Simulation summary

PET-OMat-S (machine-learned potential) predicts that V2Mn3Al (P4/mmm) (remark: without LO-TO splitting) has a highest zone-center phonon of 330 cm-1. DFT-PBEsol gives HfAgGa2 (P4/mmm) (on the lattice of NbAgGa2) a resistivity at 300 K of 12.1 μΩ cm. PET-OMAD-S (machine-learned potential) predicts that YCu2Al3 (P6/mmm) has a formation energy of -0.46 eV/atom. r²SCAN+D3(BJ)-ATM predicts that BeZnTe2 (Pmn2_1) has an electron effective mass of 0.39 m_e. DFT-PBEsol predicts that In2Te (Cmcm) (-1% biaxial strain in the (100) plane) (remark: without LO-TO splitting) has a highest zone-center phonon of 113 cm-1. DFT-HSE06 predicts that ScCu2NiB (P4/mmm) has a calculated band gap of 0.00 eV. DFT-r2SCAN predicts that beta-silicon nitride has a lowest optical phonon at the zone centre (negative if imaginary) of 185.2 cm⁻¹, a mean lattice thermal conductivity at 300 K of 199.6 W/(m K), a lattice thermal conductivity across the c axis at 300 K of 136.2 W/(m K), a lattice thermal conductivity along the c axis at 300 K of 326.4 W/(m K) and a mean lattice thermal conductivity at 300 K with a single isotope of each element of 210.2 W/(m K). Measurements on Si3N4 (P63/m) find a thermal conductivity of 30 W/(m K) (ceramic, hot-pressed, average of commercial grades), a thermal conductivity of 69 W/(m K) (in the basal plane, 300 K) and a thermal conductivity of 180 W/(m K) (along c, 300 K). DFT-PBEsol gives TiNbGeC (P6_3mc) (remark: without LO-TO splitting) a highest zone-center phonon of 650 cm-1. DFT-HSE06 gives K3BAsP (Cc) (remark: doubtful: it includes the strain energy of another functional's geometry) an energy of mixing from K3BP2 and K3BAs2 in the C2/c structure of -0.425 meV/atom. DFT-PBEsol gives Li2CrOF5 (Cm) a shear modulus (Hill average) of 16.50 GPa, a Young's modulus (Hill average) of 43.59 GPa, a largest spin moment on one atom of 0.845 μB, a Poisson's ratio (Hill average) of 0.321, a longitudinal speed of sound in a polycrystal of 4.660 km/s and a transverse speed of sound in a polycrystal of 2.393 km/s. DFT-r2SCAN gives FrOsF6 (R-3m) (+2% biaxial strain in the (10-10) plane) (remark: without LO-TO splitting) a highest zone-center phonon of 674 cm-1. HSE06+D3 gives HP1-silicon disulfide (+2.4% uniaxial strain along [010], other dimensions held) a mean distance to the nearest neighbour of 2.124 Å, a shortest distance from Si to its first shell of neighbours of 2.122 Å and a longest distance from Si to its first shell of neighbours of 2.134 Å. HISS predicts that Ca2CuNiGe2 (P-4m2) has a volume of 19.7 Å³/atom. PBEsol+D3(BJ)+SOC predicts that NiAs-type BaO (P63/mmc) (+2.4% uniaxial strain along [1-100]) has a volume of 19.4 Å³/atom. PET-MAD-S 1.6 (machine-learned potential) predicts that Cd4Zn3S5Te2 (R3m) (at 1.5 GPa) (remark: without LO-TO splitting) has a highest zone-center phonon of 331 cm-1. r²SCAN+rVV10 predicts that TiGe (P-6m2) (on the lattice of SnGe) has a density of states within about 0.2 eV of the Fermi level of 0.688 states/eV per atom, a spin polarisation near the Fermi level of 98.14 % and a largest spin moment on one atom of 0.598 μB.